| formula | symmetry | case | functional | result | expt. |
|---|---|---|---|---|---|
| Lu2O2Se (lutetium oxyselenide) | I4/mmm | - | DFT (r2SCAN) | magnetization M 0.00 Bohr magnetons per atom | - |
| MoTa2B4 | Imm2 | - | DFT (r2SCAN) | ρ_calc 11.84 g/cc; ΔE vs. competing phases 7 meV atom⁻¹; cohesive energy 7.33 eV/atom; electronic DOS g(EF) 0.33 per eV per atom | - |
| RbTaF6 (rubidium hexafluorotantalate(V)) | Cmcm | - | DFT (r2SCAN) | atomic volume 29.7 A^3/atom | - |
| Cd2Mn2NaP3 | R3m | - | r²SCAN+rVV10 | ρ_calc 4.55 g/cc; ΔE vs. competing phases 70 meV atom⁻¹; cohesive energy 3.06 eV/atom | - |
| Hg2P2Se6 | C2/c | - | DFT (r2SCAN) | E_form -0.19 eV/atom | - |
| Pd3Li2O7 | P3 | - | DFT (r2SCAN) | E_form -0.90 eV/atom | - |
| VTi4SiSb2 | I4/mcm | - | DFT (r2SCAN) | ρ_calc 6.31 g/cc; cohesive energy 4.80 eV/atom; electronic DOS g(EF) 0.902 per eV per atom | - |
| HP-Bi2O3 | P31c | compare: structure | DFT (PBE) | volume per atom (PBE) 16.86 A^3/atom; formation energy (DFT-PBE) -1.148 eV/atom | Bi2O3 (P-421c): volume = 16.91 Å³/atom (diffraction); Bi2O3 (P21/c): formation enthalpy = -1.194 eV/atom (298 K) |